First-principles data

Q: What does PBE give for Li2OsFeN6 [R-3]?
A: The formation energy from the elements is 0.71 eV per atom.

Task: estimate the AM05 result for La2PtSiO6 [R-3] (remark: doubtful: it includes the strain energy of another functional's geometry).
Answer: formation energy from the elements -2.35 eV per atom

Q: What does r2SCAN+rVV10 give for cubic cadmium sulfide [F-43m] (remark: doubtful: it includes the strain energy of another functional's geometry)?
A: The formation energy from the elements is -0.81 eV per atom.
In experiments on it, the formation enthalpy is -147.6 kJ/mol (powder, 298 K, oxide melt drop solution calorimetry).

Task: estimate the WC result for Ga3PAsSb [Imm2].
Answer: formation energy from the elements -0.23 eV per atom

Q: What does PBE give for Ag3Mg5 [Amm2] (remark: doubtful: it includes the strain energy of another functional's geometry)?
A: The formation energy from the elements is -0.13 eV per atom.

Q: What does rSCAN give for ordered Cd0.5Mg0.5O [P3m1] (remark: doubtful: it includes the strain energy of another functional's geometry)?
A: The formation energy from the elements is -1.96 eV per atom.

Task: estimate the rev-vdW-DF2 result for WHfS4 [P3m1].
Answer: formation energy from the elements -1.12 eV per atom

Task: estimate the LDA result for SnCuO2 [Cm].
Answer: formation energy from the elements -0.88 eV per atom

Task: estimate the r²SCAN result for ZrScInC [P-6m2].
Answer: formation energy from the elements -0.78 eV per atom

Q: What does AM05 give for GePbCSn [Pmm2]?
A: The formation energy from the elements is 0.83 eV per atom.

Task: estimate the MACE-MPA-0+D3(BJ) (machine-learned potential) result for GaAl5N6 [R32].
Answer: formation energy from the elements -1.26 eV per atom

Task: estimate the PET-MAD-S 1.6 (machine-learned potential) result for InBAsSb [R3m].
Answer: formation energy from the elements 0.10 eV per atom